Calculated properties

Task: estimate the DFT (PBE) result for a (110) slab of rocksalt SnTe (13.6 Å film).
Answer: ionization potential 4.48 eV

Task: estimate the HSE06@PBE result for a (110) slab of ordered Ge₀.₅Si₀.₅O₂ [I4₁md, No. 109] (4.3 Å film).
Answer: ionization potential 10.05 eV

Task: estimate the DFT-LDA result for a 2D sheet of Al₅InTe₃Se₃ (remark: doubtful).
Answer: ionization potential 5.86 eV

Task: estimate the LAK result for a (110) slab of BeTe (beryllium telluride) [F-43m, No. 216] (6.0 Å film).
Answer: ionization potential 5.56 eV

Q: What does r2SCAN meta-GGA give for the (110) surface of Ba2YNbO6 [Fm-3m] (6.0 Å film)?
A: The ionization potential is 5.19 eV.

Q: What does DFT (PBEsol) give for the (11-20) surface of Cd3ZnSe4 [P3m1] (4.2 Å film)?
A: The ionization potential is 5.94 eV.

Q: What does DFT (PBEsol) give for a (110) slab of ordered Hf₀.₅Zr₀.₅O₂ [I4₁/a, No. 88] (7.1 Å film)?
A: The ionization potential is 5.85 eV.

Task: estimate the HSE06 hybrid DFT result for a (0001) slab of rhombohedral In₂O₃ (9.7 Å film).
Answer: ionization potential 7.55 eV
In the lab, In2O3 (Ia-3) shows an ionisation energy of 8.15 eV.

Q: What does r2SCAN meta-GGA give for a 2D sheet of ordered GeS₀.₅Se₀.₅ [P2₁/m, No. 11] (1 layer)?
A: The ionization potential is 4.78 eV.
When GeS0.5Se0.5 (alloy, Pnma) is measured, the ionisation energy is 5.6 eV (XPS).

Q: What does DFT-LDA give for the (110) surface of NaHS [P21/m] (8.7 Å film)?
A: The ionization potential is 5.17 eV.

Q: What does HSE06 hybrid DFT give for a (11-20) slab of MgCd₂ZnS₄ (magnesium cadmium zinc sulfide) [P3m1, No. 156] (10.0 Å film)?
A: The ionization potential is 6.69 eV.

Task: estimate the r2SCAN meta-GGA result for the (110) surface of Na2CoFeF6 [C2/m] (8.9 Å film).
Answer: ionization potential 4.03 eV